First-principles data

| formula | space group | functional | result | measured |
|---|---|---|---|---|
| anatase HfO2 | I41/amd, No. 141 | WC | mean atomic volume 14.0 Å³/atom | HfO2 (P21/c): volume 11.53 Å³/atom (diffraction) |
| cubic TlI | F-43m, No. 216 | PBE | theoretical energy band gap 2.66 eV | TlI (Cmcm): band gap 2.79 eV |